Calculated properties

Task: estimate the HSE06 result for LiOTl (space group P3m1).
Answer: calculated least direct gap 2.22 eV

Task: estimate the r2SCAN result for OsSc₆Te₂ (space group P6̄2m).
Answer: shear modulus 18 GPa and Young's modulus 51 GPa

Task: estimate the HSE06 result for ordered AgIn₀.₅Ga₀.₅Te₂ (space group I4̄).
Answer: calculated band gap 1.1 eV
Experimentally, AgIn0.5Ga0.5Te2 (alloy, I-42d) has a band gap of 1.14 eV (film, optical absorption).

Task: estimate the r2SCAN result for HgPt2I6 (space group P1).
Answer: formation energy -0.2 eV per atom